formula  space group  system  theory  remark  result  measured
Y3ScIn4Al4N12  P3m1  neutral Y antisite on the In site (site 1 of 2), cell size N_atoms = 24  GGA-PBEsol  -  computed widest DOS gap near the Fermi level EF 1.363 eV; computed HOMO-LUMO gap 1.363 eV  -
InGaAlN3  Cm  Cd incorporated on the In sublattice (site 2 of 2), 1-in-6 replacement  DFT-LDA  doubtful: the moment doesn't fit the electron count, so bands are partly filled on this k-mesh  computed widest DOS gap near the Fermi level EF 1.015 eV; computed HOMO-LUMO gap 0.000 eV  -
Ge2SSe  Pm  As incorporated on the Se sublattice (site 2 of 3), 12.5% As doping  r2SCAN meta-GGA  -  computed widest DOS gap near the Fermi level EF 0.898 eV; computed HOMO-LUMO gap 0.000 eV  undoped Ge2SSe (alloy, Pnma): band gap = 1.28 eV (optical absorption)
Ga4PAs3  R3m  Bi incorporated on the As sublattice (site 1 of 3), 1-in-12 replacement  GGA-PBE  -  computed widest DOS gap near the Fermi level EF 0.310 eV; computed HOMO-LUMO gap 0.310 eV  Ga4PAs3 (alloy, F-43m): band gap = 1.72 eV (film, photoluminescence)
GaAl2Sb3  P3m1  Zn incorporated on the Ga sublattice (site 1 of 2), 1-in-6 replacement  r2SCAN meta-GGA  -  computed widest DOS gap near the Fermi level EF 0.711 eV; computed HOMO-LUMO gap 0.000 eV  -
BaSr2Ti3O9  P-3m1  Ru incorporated on the Ti sublattice (site 2 of 2), 1-in-6 replacement  HSE06 hybrid DFT  doubtful  computed widest DOS gap near the Fermi level EF 1.052 eV; M_tot per cell 2 μ_B; largest atomic spin magnetic moment 1.165 μ_B  -
cubic Rb2SnBr6  -  -  revPBE  -  computed widest DOS gap near the Fermi level EF 2.700 eV; computed HOMO-LUMO gap 1.317 eV  -
Ca2AsCl  P3m1  S incorporated on the Cl sublattice, 1-in-9 replacement  GGA-PBEsol  -  computed widest DOS gap near the Fermi level EF 1.644 eV; computed HOMO-LUMO gap 0.000 eV  -
4H-GeC  -  N incorporated on the C sublattice (site 2 of 2), 6.25% N doping, -2% biaxial strain in the (0001) plane  GGA-PBEsol  -  computed widest DOS gap near the Fermi level EF 0.934 eV; computed HOMO-LUMO gap 0.000 eV  -
CdTe  P3m1  neutral vacant Cd site, cell size N_atoms = 36  PBEsol+D3(BJ)  -  computed widest DOS gap near the Fermi level EF 0.864 eV; computed HOMO-LUMO gap 0.000 eV  undoped CdTe (cubic, F-43m): band gap = 1.45 eV
Ta3VO10  Pm  N substituting for O (site 10 of 10), 10% N  GGA-PBEsol  -  computed widest DOS gap near the Fermi level EF 0.245 eV; computed HOMO-LUMO gap 0.000 eV  -
GaAlO3  R-3  Si incorporated on the Ga sublattice, 1-in-8 replacement  GGA-PBE  -  computed widest DOS gap near the Fermi level EF 3.605 eV; computed HOMO-LUMO gap 0.000 eV  GaAlO3 (alloy, R-3c): band gap = 6.45 eV (film, XPS energy-loss onset)